- Fe$_3$GaO$_6$ in R3: GGA-PBE calculated band gap 0.00 eV
- CsGeI3 in R3m: LDA calculated band gap 0.60 eV [measured: band gap 1.6 eV]
- Au in Fm-3m, (001) surface, 6.1 Å film: RPBE calculated band gap 0.00 eV [measured: bulk Au (Fm-3m): band gap 0 eV (a metal, no gap)]
- ordered TiGe$_{0.5}$Si$_{1.5}$ in C2, (100)-oriented surface, 6.3 Å film: RPBE calculated band gap 0.00 eV
- Sc$_2$Se$_2$Te in R-3m, two-dimensional crystal, 3 layers: r²SCAN calculated band gap 1.37 eV
- MoLiC$_2$ in R-3m, (11-20)-oriented surface, 6.1 Å film: GGA-PBEsol calculated band gap 0.00 eV
- lithium metagermanate in Cmc2$_1$, (100)-oriented surface, 14.5 Å film: GGA-PBE calculated band gap 3.63 eV [measured: bulk Li2GeO3 (Cmc21): optical gap 6.0 eV]
- ordered InSe$_{0.5}$S$_{0.5}$ in P3m1, two-dimensional crystal, 4 layers: HSE06@PBE calculated band gap 1.30 eV
- zinc aluminate spinel in Fd-3m: GGA-PBEsol calculated band gap 3.98 eV
- Heusler TiRu2Al in Fm-3m, (110) surface, 4.3 Å film: r²SCAN calculated band gap 0.00 eV
- tetragonal hafnia: LDA calculated band gap 4.55 eV [measured: HfO2 (phase not stated): band gap 5.6 eV (approximate, gate dielectric)]
- GaZrH$_3$ in Cmcm, (001)-oriented surface, 8.2 Å film: GGA-PBEsol calculated band gap 0.00 eV